DFT results

According to HSE06+D3(BJ), FInSe [C2/m, monoclinic] has a B0 of 32 GPa. According to PET-MAD-S 1.6 (machine-learned potential), HfRuTi4 [P4/mmm, tetragonal] has a B0 of 103 GPa. At the PET-OMAD-S (machine-learned potential) level, MoP [P-6m2, hexagonal] shows an atomic volume of 14.1 A^3/atom. When it is measured, the volume is 14.35 Å³/atom (diffraction). At the LDA level, ZnScAlSSe3 [P1] shows an atomic volume of 23.9 A^3/atom. According to r2SCAN, Cl4CsK2Rb [P2/m, monoclinic] (remark: doubtful) has a hole effective mass mh* harmonically averaged over directions of 1.936 mₑ. According to r2SCAN, C5Ta6 [C2/m, monoclinic] has a λ of 0.543 and a conduction-electron mean free path at 300 K of 5.549 nm. At the r2SCAN+D3(BJ) level, tetragonal NbO4Y (under uniaxial strain of -0.75% in the [001] direction) shows a strain energy per atom of 0.434 meV atom⁻¹ and an axial stress under uniaxial loading (tensile positive) of -1.526 GPa. According to PBEsol, AlGaN3Sc [I4mm, tetragonal] (remark: doubtful) has a static dielectric constant ε0 of 63.6.